{"compound": "AgBi2O4", "space_group": "P4/ncc", "method": "r²SCAN", "largest atomic magnetic moment [μB]": 0.39, "magnetisation μ_0M [T]": 0.00, "min(E_non-FM) − E_FM [meV per magnetic atom]": -25}
{"compound": "ZnO", "experimental value": "band gap = 3.4 eV", "method": "DD-r²SCANH with spin-orbit coupling", "computed bandgap [eV]": 3.29}
{"compound": "Sc3SbS6", "space_group": "C2/m", "method": "r²SCAN+rVV10", "cell volume per atom [Å³/atom]": 22.4}
{"compound": "PbGaSbO4", "space_group": "P42/m", "method": "r²SCAN", "E_f [eV per atom]": -1.62}
{"compound": "Ti3AsS3", "space_group": "P63/m", "method": "r²SCAN", "bulk modulus B [GPa]": 71}
{"compound": "Rb2K3Re5O20", "space_group": "I-4", "method": "r²SCAN", "E_f [eV per atom]": -2.05}
{"compound": "K8Bi3Pa5O24", "space_group": "P4/m", "system": "neutral O vacancy, O-rich", "method": "r²SCAN", "formation enthalpy [eV]": 1.19}
{"compound": "Ti3Al2Si4", "space_group": "Amm2", "method": "r²SCAN", "bulk modulus B [GPa]": 130}
{"compound": "CuMg5Sn11TaO30", "space_group": "Cm", "method": "HSE06", "cell volume per atom [Å³/atom]": 13.0}
{"compound": "La2WMoN6", "space_group": "Pc", "method": "r²SCAN", "calculated density [g/cm3]": 8.12, "formation energy ΔE_cp relative to the most competing phases [meV/atom]": 4}
{"compound": "Y2MgNSe2F", "space_group": "P-1", "system": "(12-2) facet", "method": "r²SCAN", "E_surf [J/m²]": 0.69}
{"compound": "Cs2BaSiO4", "space_group": "Cmce", "system": "(101) facet", "method": "r²SCAN", "E_surf [J/m²]": 0.50}
{"compound": "RbHfAsS", "space_group": "R3m", "method": "r²SCAN", "G [GPa]": 34, "modulus of elasticity [GPa]": 83}
{"compound": "HgIn2SnSe2S4", "space_group": "I41/amd", "method": "r²SCAN+rVV10", "cell volume per atom [Å³/atom]": 25.1}
{"compound": "CsPtGa4Sn2", "space_group": "P4/mmm", "method": "r²SCAN+rVV10", "E_f [eV per atom]": -0.27}
{"compound": "Ba3H5I", "space_group": "Cmcm", "method": "r²SCAN", "cell volume per atom [Å³/atom]": 22.0}
{"compound": "ZrIrSi", "space_group": "Pnma", "method": "r²SCAN", "cell volume per atom [Å³/atom]": 16.0}
{"compound": "Sc7ZrV7O29(CO3)", "space_group": "Cm", "method": "HSE06", "E_f [eV per atom]": -2.91}
{"compound": "GdIn13Se21", "space_group": "P3", "method": "r²SCAN+rVV10", "calculated density [g/cm3]": 5.67, "formation energy ΔE_cp relative to the most competing phases [meV/atom]": 15, "cohesive energy of the solid [eV per atom]": 3.49}
{"compound": "W6GaSi", "space_group": "Pmma", "method": "r²SCAN", "E_f [eV per atom]": -0.03}
{"compound": "Hf4In3C2", "space_group": "P3m1", "method": "r²SCAN", "remark": "the magnetic order is undecided", "net spin moment [μB/atom]": 0.00}
{"compound": "Cu2SiS3", "space_group": "Imm2", "method": "r²SCAN", "formation energy ΔE_cp relative to the most competing phases [meV/atom]": 17}
{"compound": "MgZn10Al18HfO40", "space_group": "C2/m", "method": "r²SCAN", "E_f [eV per atom]": -2.87}
{"compound": "Nb3Mn2Si3", "space_group": "Cmcm", "method": "r²SCAN", "net spin moment [μB/atom]": 0.00}